Calculated properties

BiInSe₂ (space group R3̄m)
functional: r²SCAN+rVV10
remark: without spin-orbit coupling
computed band gap: 0.00 eV

Mg₂Cr₅C₃ (space group P2₁/m)
functional: r2SCAN
ρ_calc: 4.85 g/cc
E_hull (compound itself excluded from the hull): 70 meV atom⁻¹
E_coh: 4.30 eV per atom
DOS at the Fermi level: 0.46 per eV per atom

La(TeO₂)(SO₄) (space group P4̄2₁m)
functional: r²SCAN+rVV10
average volume per atom: 15.3 Å³/atom

BeGa₂Te₂ (space group Ibam)
functional: r²SCAN+rVV10
net magnetization: 0.00 μB/atom

Pb₈O₇S (space group Pm)
functional: r²SCAN+rVV10
ρ_calc: 9.15 g/cc
E_hull (compound itself excluded from the hull): 56 meV atom⁻¹
E_coh: 4.13 eV per atom

Ba₂CoS₃ (space group Pnma)
functional: r2SCAN
computed smallest direct gap: 1.23 eV

V₃Cu₂ (space group Fmmm)
functional: r2SCAN
ρ_calc: 7.41 g/cc
E_coh: 4.34 eV per atom
DOS at the Fermi level: 0.789 per eV per atom

NiO (space group P63/mmc)
functional: HSE06
average volume per atom: 9.2 Å³/atom
observed: NiO (Fm-3m): volume 9.11 Å³/atom (diffraction)

Mn2VS4 (space group C2/m)
functional: r²SCAN+rVV10
average volume per atom: 17.5 Å³/atom

Ga2Se (space group P-3m1)
functional: r²SCAN+rVV10
ρ_calc: 5.94 g/cc
E_hull (compound itself excluded from the hull): 212 meV atom⁻¹
E_coh: 3.16 eV per atom
DOS at the Fermi level: 0.28 per eV per atom
observed: Ga2Se (phase not stated): density 5.02 g/cm³

MgSnO (space group I4/mmm)
functional: r²SCAN+rVV10
ρ_calc: 5.14 g/cc
E_hull (compound itself excluded from the hull): 284 meV atom⁻¹
E_coh: 4.44 eV per atom
DOS at the Fermi level: 0.17 per eV per atom

InGa₃N₄ (space group Cm)
functional: HSE06
computed smallest direct gap: 2.28 eV
observed: In0.25Ga0.75N (alloy, wurtzite, P63mc): band gap 2.71 eV (film, spectroscopic ellipsometry)

YZr₂NbO₈(112) surface (space group I4̄2m)
functional: r2SCAN
surface energy per unit area: 1.25 J m-2

ZrCo₃(112̄6) surface (space group R3̄m)
functional: r2SCAN
surface energy per unit area: 2.30 J m-2

NiCr3O6 (space group C2/m)
functional: r²SCAN+U
net magnetization: 1.00 μB/atom

Ca₃LaGaSb₄ (space group Cc)
functional: r2SCAN
ρ_calc: 4.79 g/cc
E_hull (compound itself excluded from the hull): 16 meV atom⁻¹
E_coh: 3.67 eV per atom

Ga7Al4As11 (space group Imm2)
functional: r2SCAN
average volume per atom: 22.8 Å³/atom

Sr₂YGaO₅ (space group P4/nmm), non-spin-polarized
functional: r²SCAN+U
ρ_calc: 5.42 g/cc

Ti₄Mn₆AlGe (space group Amm2)
functional: r2SCAN
compression modulus: 81 GPa

Cu3(PO4)2 (space group P21/c)
functional: r2SCAN
net magnetization: 0.00 μB/atom

CsTi₃Bi₃ (space group Immm), j: 0.1, double counting: fixed, bands: pbesol, kelvin: 600
functional: PBEsol+DMFT at 600 K with J = 0.1 eV and a fixed double counting
magnetic-ion contribution to the states at the poorer edge of the DMFT gap (0 if there is no gap or a wide band sets it): 0.00 %

Sr₃CoNbN₄ (space group Pnna)
functional: r2SCAN
ρ_calc: 5.24 g/cc
E_hull (compound itself excluded from the hull): 130 meV atom⁻¹
E_coh: 4.90 eV per atom

Zr₃SiC₂ (space group P6₃/mmc), plane: (0 0 1), along: 1 0 0
functional: r2SCAN
τ_ideal on (001) along [100]: 11.3 GPa
critical shear strain γ_c at peak stress: 12 %

PbTa₂S₇ (space group C2/m)
functional: r²SCAN+rVV10
average volume per atom: 19.9 Å³/atom